Computed values

When hexagonal close-packed iridium is calculated with GFN1-xTB (tight binding), the mean atomic volume is 15 A^3/atom. As measured, Ir (Fm-3m) has a volume of 14.15 Å³/atom (diffraction). When SnWMnBaO<sub>6</sub> in F-43m, #216 is calculated with SevenNet-l3i5 (machine-learned potential), the mean atomic volume is 14 A^3/atom. We ran DFT-PBEsol on HfSi7C8 in Pm and found that its mean atomic volume is 11 A^3/atom. When tin monoselenide (SnSe) in P6<sub>3</sub>/mmc, #194 is calculated with DFT (LDA) (remark: doubtful: it includes the strain energy of another functional's geometry), the E<sub>form</sub> is -0.3 eV atom⁻¹. Experimentally, SnSe (Pnma) has a formation enthalpy of -83.27 kJ/mol (298 K, Knudsen effusion mass spectrometry). When Bi<sub>4</sub>Mg<sub>4</sub>CaBa in P2/m, #10 is calculated with DFT-HSE06, the calculated smallest direct gap is 0.969 eV. When Ge2SbAuTe5 in P3m1 is calculated with r2SCAN+rVV10 (remark: doubtful: it includes the strain energy of another functional's geometry), the E<sub>form</sub> is 0.0 eV atom⁻¹. We ran DFT-PBEsol on Mo6SnS8 in R-3 (+0.8% uniaxial strain along [0001]) (remark: doubtful) and found that its density of states within about 0.4 eV of the Fermi energy is 0.468 states/eV per atom. When In2GaAlP4 in Pmm2 is calculated with PET-MAD-S 1.6+D3(BJ) (machine-learned potential), the shear modulus (VRH average) is 38.23 GPa, the isotropic Young's modulus in the Voigt–Reuss–Hill (VRH) scheme is 97.88 GPa, the ν<sub>H</sub> is 0.280, the Vickers hardness (empirical model) is 5.773 GPa, the polycrystalline longitudinal sound velocity is 5.500 km s⁻¹ and the shear sound speed (polycrystalline) is 3.040 km s⁻¹.